1. Sc2AlGaO6 (Cm), -2.4% biaxial strain in the (010) plane: PBE me* 0.54 m_e
2. monoclinic intermetallic WMo₅ (P2/m): PBEsol shortest Mo–neighbor distance in the first coordination shell 2.707 Å, first-shell Mo bond distance (max.) 2.720 Å
3. hexagonal NbReSi (niobium rhenium silicide) (P6̄2m): PBE lattice parameter a 6.866 Å, lattice parameter c 3.316 Å, D_calc 11.30 g/cc, mean NN distance 2.544 Å [expt.: a = 6.719, c = 3.485 Å (hexagonal ZrNiAl-type, 300 K, powder XRD)]
4. tetragonal intermetallic CoAl₃ (P4/mmm): r²SCAN+rVV10 average DOS within approximately ±0.2 eV of the Fermi level 0.394 states/eV per atom, average electron speed at the Fermi level 6.273 10⁵ m/s
5. orthorhombic intermetallic TaTiRu₂Co₂ (Imm2), under biaxial strain of -4.5% in the (010) plane: LDA average DOS within approximately ±0.2 eV of the Fermi level 1.236 states/eV per atom
6. rhombohedral Cs₂Ni₃SnF₁₂ (cesium nickel tin fluoride) (R3̄m): r2SCAN largest single-site spin moment (m_max) 1.760 Bohr magnetons
7. trigonal intermetallic Au₃CuSn₄ (P3̄m1), uniaxially strained by +0.8% along [11̄00]: PBEsol lattice parameter a 4.299 Å, lattice parameter c 10.81 Å, D_calc 10.91 g/cc, mean NN distance 2.719 Å, shortest Cu–neighbor distance in the first coordination shell 2.586 Å, first-shell Cu bond distance (max.) 2.753 Å
8. Cr3Si-type Mo₃Pt, -2.4% axial strain along [111] at fixed cross-section: PBEsol mean NN distance 2.531 Å, shortest Mo–neighbor distance in the first coordination shell 2.460 Å, first-shell Mo bond distance (max.) 3.069 Å
9. rhombohedral ordered In₀.₂Ga₀.₈As (R3m): PET-OMat-S (machine-learned potential) lowest optical-branch frequency at the BZ center (negative for an imaginary mode) 35.03 1/cm
10. tetragonal intermetallic Hf₂MnCo (I4/mmm): PBEsol (remark: doubtful: the average over energy may be far from the value at the Fermi level itself, and can even change the other way) average DOS within approximately ±0.4 eV of the Fermi level 0.656 states/eV per atom
11. zincblende GaP (F4̄3m): PET-OMAD-S+D3(BJ) (machine-learned potential) Vickers hardness HV from an empirical formula 6.884 GPa, longitudinal sound velocity vl (polycrystalline) 5.822 km/s, transverse acoustic velocity vT in polycrystalline form 3.265 km/s, elastic Debye temperature θD 401.6 K [expt.: Knoop hardness = 945 kgf/mm², or 9.27 GPa (sphalerite, 25 g load), longitudinal speed of sound = 6.32 km/s (298 K), transverse speed of sound = 3.75 km/s, Debye temperature = 445 K (cubic, 300 K)]
12. rhombohedral Pb₃AsPO₈ (R3m), P = 4 GPa: LDA computed Eg 3.15 eV
13. W2S3Se (P3m1): GW (G0W0 from PBEsol) computed Eg 1.16 eV
14. hexagonal Mn₂PtNiSb₂ (manganese platinum nickel antimonide) (P6̄2m): PET-OMat-S (machine-learned potential) (remark: without LO-TO splitting) highest optical phonon frequency at Γ 228 1/cm
15. monoclinic Zn₄SSeTe₂ (Pm), P = 1.5 GPa: PET-OMAD-S (machine-learned potential) volume per atom 23.5 Å3/atom
16. orthorhombic ordered W₀.₇₅Mo₀.₂₅Se₂ (Pmm2), P = 1.5 GPa: GLLB-SC directionally averaged hole effective mass (harmonic mean) 0.810 m_e
17. ZrMoSe3Te (P3m1), -1.6% biaxial strain in the (0001) plane: r²SCAN+rVV10 strain perpendicular to the (0001) plane 0.885 %
18. chalcopyrite CuAlSe₂: RPBE volume per atom 23.8 Å3/atom [expt.: volume = 21.54 Å³/atom (diffraction)]
19. orthorhombic ordered Si₀.₅Ge₀.₂₅Sn₀.₂₅ (Pmm2): PET-MAD-S 1.6 (machine-learned potential) volume per atom 24.1 Å3/atom
20. trigonal CrMoN₂ (chromium molybdenum nitride) (P3̄m1), under biaxial strain of -1.5% in the (0001) plane: PET-MAD-S 1.6 (machine-learned potential) volume per atom 8.8 Å3/atom
21. monoclinic ordered Sn₀.₅Si₀.₅O₂ (P2): PBEsol formation energy from the elements -2.12 eV atom⁻¹
22. YScInN3 (I4mm): MACE-MPA-0 (machine-learned potential) G_Hill 93.73 GPa, aggregate Young's modulus Y (VRH) 231.3 GPa, elastic tensor component C11 330.6 GPa, elastic tensor component C12 68.30 GPa, elastic tensor component C13 101.4 GPa, elastic tensor component C33 160.9 GPa
23. GaSbSe₃, sheet: optB86b-vdW (remark: doubtful) E_vac − E_VBM 5.66 eV
24. rutile IrO₂, under biaxial strain of -0.75% in the (001) plane: vdW-DF-C09 (remark: without LO-TO splitting) highest optical phonon frequency at Γ 784 1/cm [expt.: unstrained IrO2 (rutile, P42/mnm): highest zone-centre phonon = 752 cm⁻¹ (Raman scattering)]
25. cubic intermetallic AgCuNiIn (F4̄3m): r2SCAN average DOS within approximately ±0.2 eV of the Fermi level 0.416 states/eV per atom, average electron speed at the Fermi level 8.602 10⁵ m/s
26. hexagonal TaReS₂Te₂ (P6̄m2): PBE+D3(BJ) D_calc 9.487 g/cc, mean NN distance 2.590 Å, lattice parameter a 3.337 Å, lattice parameter c 12.46 Å, ⟨d⟩ from the Ta site to its 6 NNs 2.474 Å
27. tetragonal intermetallic Ag₄PdNiSn₂ (P4̄m2), shear strain of +4.5% between the [001] and [110] directions: PBEsol (remark: doubtful) N(EF) 0.433 states/eV per atom
28. hexagonal intermetallic Fe₇Ru (P6̄m2): rev-vdW-DF2 formation energy from the elements 0.02 eV atom⁻¹
29. MoPtS₂Te₂, sheet: PBE mean NN distance 2.509 Å, z_max − z_min of the atomic positions 3.682 Å, lattice parameter a 3.485 Å, cell parameter along the b axis 6.020 Å, ⟨d⟩ from the Mo site to its 6 NNs 2.591 Å
30. WSnS4 (P-6m2): PBE+D3(BJ) volume per atom 19.5 Å3/atom
31. Hg4S3Se (R-3m), at 1.5 GPa: PBE average DOS within approximately ±0.2 eV of the Fermi level 0.434 states/eV per atom
32. fcc Cu: MEAM (force field) incompressibility 142 GPa [expt.: bulk modulus = 142 GPa (isothermal)]